Simulation summary

Q: What does TASK give for MgTeO4 [I-4] (remark: doubtful)?
A: The hole eff. mass (directional harmonic avg.) is 7.565 m_e.

Task: estimate the DFT (r2SCAN) result for Al4PAs3 [#121].
Answer: hole eff. mass (directional harmonic avg.) 0.291 m_e, polycrystalline shear modulus in the Voigt-Reuss-Hill approximation 46.86 GPa, isotropic Young's modulus in the Voigt–Reuss–Hill (VRH) scheme 117.6 GPa, single-crystal elastic constant C11 122.5 GPa and single-crystal elastic constant C12 58.72 GPa

Q: What does PBEsol+D3 give for GaBP2 [#8]?
A: The hole eff. mass (directional harmonic avg.) is 0.336 m_e and the mixing enthalpy with respect to P63mc GaP and P63mc BP is 122.0 meV per atom.

Q: What does DFT (r2SCAN) give for InB4N5 [I-4m2] (remark: doubtful)?
A: The hole eff. mass (directional harmonic avg.) is 0.900 m_e.

Task: estimate the rMS-RPBEl result for AgGaPH [#156].
Answer: hole eff. mass (directional harmonic avg.) 0.298 m_e

Task: estimate the DFT (r2SCAN) result for Si2GeS6 [#43] (remark: doubtful).
Answer: hole eff. mass (directional harmonic avg.) 1.851 m_e

Q: What does PBEsol+D3(BJ) give for H2InI2Br3 [#1]?
A: The hole eff. mass (directional harmonic avg.) is 0.799 m_e and the mixing enthalpy with respect to P1 H2InI5 and P1 H2InBr5 is 14.79 meV per atom.

Q: What does DFT (r2SCAN) give for Pb3S2Se [#139]?
A: The hole eff. mass (directional harmonic avg.) is 0.149 m_e.

Task: estimate the DFT (r2SCAN) result for K2Li2TeSe [#26].
Answer: hole eff. mass (directional harmonic avg.) 0.742 m_e, highest Gamma-point phonon wavenumber of the calculated cell 317.8 cm⁻¹ and mixing enthalpy with respect to Pnma KLiTe and Pnma KLiSe 14.91 meV per atom

Task: estimate the DFT (r2SCAN) result for NaN3 [I4/mcm].
Answer: hole eff. mass (directional harmonic avg.) 1.500 m_e

Q: What does DFT (r2SCAN) give for Zn5SeS3Te [#8]?
A: The hole eff. mass (directional harmonic avg.) is 0.446 m_e, the polycrystalline shear modulus in the Voigt-Reuss-Hill approximation is 32.06 GPa, the isotropic Young's modulus in the Voigt–Reuss–Hill (VRH) scheme is 83.15 GPa, the highest Gamma-point phonon wavenumber of the calculated cell is 324.5 cm⁻¹, the mixing enthalpy with respect to Imm2 Zn5Se4Te and Imm2 Zn5S4Te is 3.513 meV per atom and the Poisson's ratio (Voigt–Reuss–Hill average) is 0.297.

Task: estimate the GAM result for ZrSn3S8 [R-3m].
Answer: hole eff. mass (directional harmonic avg.) 1.121 m_e

Task: estimate the DFT (PBEsol) result for YMoN3 [#11] (remark: doubtful).
Answer: hole eff. mass (directional harmonic avg.) 0.720 m_e

Task: estimate the DFT (PBEsol) result for AgAuPbO2 [C2/c].
Answer: hole eff. mass (directional harmonic avg.) 0.510 m_e, polycrystalline shear modulus in the Voigt-Reuss-Hill approximation 14.81 GPa, isotropic Young's modulus in the Voigt–Reuss–Hill (VRH) scheme 40.73 GPa, Poisson's ratio (Voigt–Reuss–Hill average) 0.375, speed of sound (longitudinal, polycrystalline) 2.657 km/s and speed of sound (shear waves, polycrystal) 1.188 km/s

Q: What does OFR2 give for Ba3HgN2O [#123] (remark: doubtful: the gap is so narrow that the bands may be inverted)?
A: The hole eff. mass (directional harmonic avg.) is 0.502 m_e.

Q: What does DFT (LDA) give for hexagonal Na3P?
A: The hole eff. mass (directional harmonic avg.) is 0.254 m_e.

Task: estimate the rVV10 result for Al2SeSH2 [#1] (remark: doubtful).
Answer: hole eff. mass (directional harmonic avg.) 2.400 m_e

Task: estimate the DFT (r2SCAN) result for CaZn2PI3 [#6].
Answer: hole eff. mass (directional harmonic avg.) 0.876 m_e

Q: What does r2SCAN+rVV10 give for Si5C4Ge [#82] (remark: doubtful)?
A: The hole eff. mass (directional harmonic avg.) is 0.622 m_e.

Q: What does r2SCAN+D3(BJ)-ATM give for KNaNb2O6 [#160] (remark: doubtful)?
A: The hole eff. mass (directional harmonic avg.) is 1.607 m_e.

Task: estimate the DFT (LDA) result for ZnP2 [#33].
Answer: hole eff. mass (directional harmonic avg.) 0.374 m_e, polycrystalline shear modulus in the Voigt-Reuss-Hill approximation 47.82 GPa, isotropic Young's modulus in the Voigt–Reuss–Hill (VRH) scheme 120.4 GPa, Poisson's ratio (Voigt–Reuss–Hill average) 0.259 and speed of sound (longitudinal, polycrystalline) 6.281 km/s
As measured, ZnP2 (P21/c) has a hole mass of 4.27 m_e (along a, exciton reflectivity and transmission spectra). As measured, ZnP2 (P43212) has a shear modulus of 39.3 GPa (by ultrasound, on a single crystal).

Q: What does DFT (r2SCAN) give for AlPSe4 [#82] (remark: doubtful)?
A: The hole eff. mass (directional harmonic avg.) is 0.837 m_e.

Q: What does DFT (r2SCAN) give for HgBi2F8 [#12]?
A: The hole eff. mass (directional harmonic avg.) is 1.616 m_e.

Q: What does DFT (r2SCAN) give for KMg4SbBi2 [P4/mmm]?
A: The hole eff. mass (directional harmonic avg.) is 0.406 m_e.